{"compound": "MgLa2Te4", "space_group": "R-3m", "method": "r2SCAN+rVV10", "effective mass of electrons [m0]": 0.54}
{"compound": "BeCo₂Si", "space_group": "P4/mmm", "method": "DFT (PBEsol)", "K_0 [GPa]": 236}
{"compound": "ordered AlP₀.₅Sb₀.₅", "space_group": "P1", "method": "DFT (r2SCAN)", "total energy with respect to the I4̄2d-ordered phase [meV atom⁻¹]": 27.45}
{"compound": "HfO₈Ta₂V", "space_group": "C222", "method": "PET-OMat-S (machine-learned potential)", "remark": "without LO-TO splitting", "highest-frequency Γ mode without LO–TO splitting [cm⁻¹]": 848}
{"compound": "ZrS3", "space_group": "P21/m", "system": "+6.75% shear strain between [001] and [010]", "method": "GFN1-xTB (tight binding)", "remark": "doubtful: it relaxed to a cell whose proportions differ from the given one's by over 8%", "effective mass of electrons [m0]": 0.89}
{"compound": "Ag₇Cu₂Sn₃", "space_group": "P3m1", "method": "DFT (PBEsol)", "formation energy from the elements [eV atom⁻¹]": 0.14}
{"compound": "Hf4Pd4BiSb3", "space_group": "Fmm2", "method": "r2SCAN+D3(BJ)", "density of states within about 0.4 eV of the Fermi energy [states/eV per atom]": 0.619}
{"compound": "S₄Sc₂Sr", "space_group": "I422", "method": "DFT (PBEsol)", "computed bandgap [eV]": 1.58}
{"compound": "Cu2CdSiSe2Te2", "space_group": "C2", "system": "-3% uniaxial strain along [001]", "method": "hybrid DFT (HSE06)", "computed bandgap [eV]": 1.40}
{"compound": "B₄CrFe", "space_group": "P6/mmm", "method": "MS-PBEl", "net magnetization [μ_B/atom]": 0.51}
{"compound": "tetragonal calcium titanium trioxide perovskite", "method": "r2SCAN+D3(BJ)", "mean atomic volume [Å³/atom]": 11.1, "expt.": "volume = 11.76 Å³/atom (298 K, diffraction)"}
{"compound": "gallium orthoniobate", "space_group": "Cmmm", "method": "LDA (VWN)", "effective mass of electrons [m0]": 0.59}
{"compound": "C₇H₅Br₂NO₂", "space_group": "P1̄", "system": "-3% uniaxial strain along [001], other dimensions held", "method": "HSE06+D3(BJ)", "computed smallest valence-to-conduction band gap at the same k-point [eV]": 3.734, "direction-averaged hole mass m_h (harmonic mean) [m0]": 2.387}
{"compound": "GeLiNaO₆Te", "space_group": "R3", "system": "+1% biaxial strain in the (0001) plane", "method": "G0W0+BSE", "binding energy E_b of the lowest-energy direct exciton [eV]": 1.197, "lowest bright exciton energy [eV]": 5.490, "refractive index n at 589 nm with electron-hole interaction": 1.808}
{"compound": "Ge₄In₂Sr₃", "space_group": "C2/m", "method": "PET-OMAD-S (machine-learned potential)", "lowest zone-center optical phonon frequency (negative if imaginary) [cm⁻¹]": 56.22}
{"compound": "C₂H₆Se₆", "space_group": "P2₁/c", "method": "rVV10", "effective mass of electrons [m0]": 1.31}
{"compound": "K4WO5", "space_group": "I4", "system": "+1% biaxial strain in the (110) plane", "method": "mBJ", "computed smallest valence-to-conduction band gap at the same k-point [eV]": 5.035}
{"compound": "BiCa₂I", "space_group": "R3̄m", "method": "CAM-B3LYP", "computed bandgap [eV]": 4.36}
{"compound": "CrPdPtRh", "space_group": "P4mm", "method": "MACE-MPA-0 (machine-learned potential)", "G_VRH [GPa]": 95.19, "Young's modulus E in the Hill approximation [GPa]": 248.4, "Voigt-Reuss-Hill Poisson ratio ν_VRH": 0.305, "longitudinal wave velocity of the polycrystalline aggregate [km/s]": 5.068, "polycrystalline shear wave velocity [km/s]": 2.686, "Debye temperature from elastic constants [K]": 367.7}
{"compound": "SrCaCu2F8", "space_group": "I422", "method": "SevenNet-0 (machine-learned potential)", "K_0 [GPa]": 69}
{"compound": "Cs4Ag2PAs", "space_group": "Amm2", "system": "-0.8% biaxial strain in the (100) plane", "method": "revPBE0", "computed bandgap [eV]": 2.39}
{"compound": "Ge₇S₂SeTe₄", "space_group": "R3m", "system": "+1.6% biaxial strain in the (0001) plane", "method": "vdW-DF-C09", "effective mass of electrons [m0]": 0.25}
{"compound": "LiHTe", "space_group": "Pmc21", "method": "rev-vdW-DF2", "mean atomic volume [Å³/atom]": 22.8}
{"compound": "Co₂Mo₂W", "space_group": "I4mm", "method": "WC", "density of states within about 0.2 eV of the Fermi energy [states/eV per atom]": 1.014, "spin polarization ratio near the Fermi energy [%]": -58.71, "maximum spin magnetic moment on a single atom [μ_B]": 0.989}
{"compound": "Pd6AuCu2Sn3", "space_group": "Pmmm", "system": "-0.75% biaxial strain in the (010) plane", "method": "DFT (r2SCAN)", "longest center-to-vertex distance in the Cu coordination polyhedron [Å]": 2.841, "out-of-plane strain ε_⊥ for the (010) orientation [%]": 1.086}
{"compound": "La3YSc2O9", "space_group": "P3m1", "method": "DFT (r2SCAN)", "effective mass of electrons [m0]": 1.50}
{"compound": "Pd2AuAgSn4", "space_group": "P-3m1", "system": "+0.5% uniaxial strain along [0001]", "method": "OFR2", "mean atomic volume [Å³/atom]": 21.1}
{"compound": "Bi₃Cd₄Cs", "space_group": "P4/mmm", "system": "on the lattice of RbCd4Bi3", "method": "hybrid DFT (HSE06)", "density of states within about 0.2 eV of the Fermi energy [states/eV per atom]": 0.098}
{"compound": "Ge₂NSc₂Y₂", "space_group": "I4/mmm", "method": "DFT (r2SCAN)", "density of states within about 0.2 eV of the Fermi energy [states/eV per atom]": 0.789}
{"compound": "AgCdSr₂", "space_group": "P2₁/m", "method": "DFT (r2SCAN)", "density ρ [g/cm^3]": 4.864, "average nearest-neighbor distance [Å]": 3.165, "unit-cell edge length a [Å]": 6.543, "b-axis length [Å]": 4.771, "lattice parameter c [Å]": 9.231, "β (conventional cell) [deg]": 110.4}
{"compound": "Hg₆Mg₂Sr", "space_group": "Immm", "method": "r2SCAN+SOC", "density of states within about 0.2 eV of the Fermi energy [states/eV per atom]": 0.335}
{"compound": "GeIr₃Ni₂Si₄", "space_group": "Amm2", "method": "rMS-RPBEl", "computed bandgap [eV]": 0.00}